First-principles data

Formula  Symmetry  System  Theory  Remark  Result  experimental value
orthorhombic GeAsSe  Pnna, No. 52  -  HSE06+D3  -  calculated least direct gap 2.06 eV; calculated band gap with spin-orbit coupling 1.95 eV; density 5.22 g/cm³; energy above competing phases -6 meV/atom  density 5.03 g/cm³ (X-ray density, X-ray diffraction)
fergusonite lutetium niobate  -  -  r2SCAN+rVV10  -  formation energy -3.49 eV per atom  -
Ti4Ta2Nb5  P-1  -  r2SCAN  the magnetic order is undecided  largest atomic moment 0.40 μB; magnetisation 0.12 T; size of the spin polarisation at Fermi level 11 %; lead of parallel spins over the best other order 0.0 meV per magnetic atom  -
Y3Ni2In3  P-62m  (10-11) surface, no spin  r2SCAN  -  surface energy 1.21 J/m²  -
rhombohedral Zr4MoC5  R-3m, No. 166  Br_i defect  r2SCAN  with one C atom pushed out of its site, with the framework broken  binding energy of one added Br atom -2.42 eV  -
trigonal Bi7RhGe8Te20  P3m1, No. 156  -  r2SCAN+D4  -  magnetic moment 0.00 μB per atom  -
GaAlP2S8  P222  (001) surface  the study of adsorption in HSE06+D4 (starting from r2SCAN+rVV10's structures)  on one of two sides that nearly tie  adsorption energy of CO by HSE06+D4 -0.16 eV  -
monoclinic CaFeSi2O6  C2/c, No. 15  -  HSE06  -  volume 11.4 Å³ per atom  volume 11.23 Å³/atom (100 K, diffraction)
cubic In2Ti2O7  Fd-3m, No. 227  (311)-oriented surface  r2SCAN  perhaps lowered by a distortion  surface energy 1.12 J/m²  -
orthorhombic CsNaSi2O5  Pna21, No. 33  -  r2SCAN  -  density 3.43 g/cm³; energy above competing phases -13 meV/atom; cohesive energy 5.55 eV/atom  -
tetragonal GeSiO4  I-4, No. 82  -  HSE06  -  calculated least direct gap 6.83 eV; density 2.90 g/cm³; energy above competing phases 15 meV/atom  -
C15 ScAl2  -  (311)-oriented surface  r2SCAN+rVV10  -  surface energy 1.64 J/m²  -
triclinic Cu2InAlSeS3  P1, No. 1  (01-1)-oriented surface  r2SCAN  -  surface energy 0.52 J/m²  -
orthorhombic Y2MnS4  Cmc21, No. 36  -  r2SCAN+rVV10  -  bulk modulus 78 GPa  -
tetragonal Ti3Mn2Rh  P4/mmm, No. 123  -  r2SCAN  -  volume 13.7 Å³ per atom  -
YScO3  Pnma  -  r2SCAN  -  density 4.93 g/cm³; energy above competing phases 15 meV/atom; cohesive energy 7.19 eV/atom  density 4.931 g/cm³ (perovskite, from unit-cell volume)
tetragonal Cr2TeO6  P42/mnm, No. 136  -  the spin-polarised Bethe-Salpeter equation (on G0W0's levels from HSE06)  -  energy of the lowest d-d exciton by the Bethe-Salpeter equation 1.96 eV  -
olivine-type Mg2SnSe4  -  -  r2SCANh  -  volume 25.2 Å³ per atom  -
CrB-type HfPt  -  -  r2SCAN  -  elongation of the equilibrium shape 1.02; flatness of the equilibrium shape 1.13; share of the equilibrium shape on its main form of face 47.1 %; mean surface energy of the equilibrium shape 1.87 J/m²; formation energy of a 5 nm particle -0.944 eV per atom; sphericity of the equilibrium shape 0.94  -
tetragonal BaPd3Sn  I4mm, No. 107  -  r2SCAN+rVV10  -  shear modulus 19 GPa; Young's modulus 52 GPa  -
orthorhombic Y16AlSi31  Fmm2, No. 42  -  r2SCAN  -  magnetic moment 0.00 μB per atom  -
orthorhombic calcium thiogallate  Cccm, No. 66  -  DD-RSH-CAM with spin-orbit coupling  -  calculated excess of the least direct gap over the band gap by DD-RSH-CAM 0.24 eV  -
tetragonal BiIn4Se3  I4/mmm, No. 139  neutral Vac_In defect  r2SCAN+rVV10  -  change of the net moment by a vacancy 0.00 μB  -
orthorhombic MgZn3Te4  Pmn21, No. 31  -  HSE06  -  calculated least direct gap 2.50 eV; calculated band gap with spin-orbit coupling 2.19 eV  MgZn3Te4 (alloy, F-43m): band gap 2.4 eV (UV-vis-NIR transmittance)